First-principles data

- trigonal PbSnSSe (space group P3m1): PBEsol (remark: without LO-TO splitting) highest Γ-point phonon frequency 196 cm⁻¹
- orthorhombic ZrTiSi2 (space group Pmn2_1): PET-OMAD-S (machine-learned potential) (remark: without LO-TO splitting) highest Γ-point phonon frequency 427 cm⁻¹
- orthorhombic PtPdSi2 (space group Pmc2_1): PBE (remark: without LO-TO splitting) highest Γ-point phonon frequency 378 cm⁻¹
- orthorhombic GaAl2AsSb2 (space group Imm2): PET-MAD-S 1.6 (machine-learned potential) (remark: without LO-TO splitting) highest Γ-point phonon frequency 342 cm⁻¹
- BeHg2Zn2Te5 (space group R3m): PET-MAD-S 1.6+D3(BJ) (machine-learned potential) (remark: without LO-TO splitting) highest Γ-point phonon frequency 468 cm⁻¹
- monoclinic Sb2SeTe2 (space group C2/m): PBEsol (remark: without LO-TO splitting) highest Γ-point phonon frequency 178 cm⁻¹; vs experimental value: Sb2SeTe2 (rhombohedral tetradymite-type, R-3m): highest zone-centre phonon 168 cm⁻¹ (300 K, polarised micro-Raman)
- tetragonal Li2PdH4 (space group I4/mmm): PET-OMat-S (machine-learned potential) (remark: without LO-TO splitting) highest Γ-point phonon frequency 1854 cm⁻¹
- trigonal ScCu2InO4 (space group P-3m1): LDA (remark: without LO-TO splitting) highest Γ-point phonon frequency 761 cm⁻¹
- monoclinic Hf2SSe3 (space group C2/m): PET-OMat-S+D3(BJ) (machine-learned potential) (remark: without LO-TO splitting) highest Γ-point phonon frequency 294 cm⁻¹
- monoclinic Sc2TiSiO7 (space group Cm): PBEsol (remark: without LO-TO splitting) highest Γ-point phonon frequency 991 cm⁻¹
- tetragonal Hf4CN2 (space group I4/mmm): PET-OMat-S (machine-learned potential) (remark: without LO-TO splitting) highest Γ-point phonon frequency 642 cm⁻¹
- Fe2Ni3 (space group Immm): PET-OMat-S (machine-learned potential) (remark: without LO-TO splitting) highest Γ-point phonon frequency 270 cm⁻¹
- WAlN2 (space group P3m1): PET-OMat-S (machine-learned potential) (remark: without LO-TO splitting) highest Γ-point phonon frequency 759 cm⁻¹
- monoclinic TiVCo2Si2 (space group P2_1/m): MACE-MPA-0 (machine-learned potential) (remark: without LO-TO splitting) highest Γ-point phonon frequency 428 cm⁻¹
- rhombohedral Y2ScInN4 (space group R3m): PBEsol (remark: without LO-TO splitting) highest Γ-point phonon frequency 587 cm⁻¹
- SnSi4CGe4 (space group Imm2): PET-OMAD-S (machine-learned potential) (remark: without LO-TO splitting) highest Γ-point phonon frequency 518 cm⁻¹